Within PBEsol, WN2 (space group P-6m2) is found to have a volume of 9 Å³/atom. In experiments on WN2 (R-3m), the volume is 13.18 Å³/atom (diffraction).
NbSSe (space group R3m) (biaxial ε∥ = -0.8%, (0001) plane) was studied in GFN1-xTB (tight binding), where its volume equals 16 Å³/atom.
Within Tersoff (force field), SiO₂ (silicon dioxide) (space group Imma) (biaxial ε∥ = +1.6%, (100) plane) is found to have a volume of 20 Å³/atom. Measurements on unstrained SiO2 (P3221) find a volume of 12.56 Å³/atom (298 K, diffraction).
ZrTiS₄ (space group P4̄m2) (under 8 GPa pressure) was studied in GFN1-xTB (tight binding), where its volume equals 17 Å³/atom.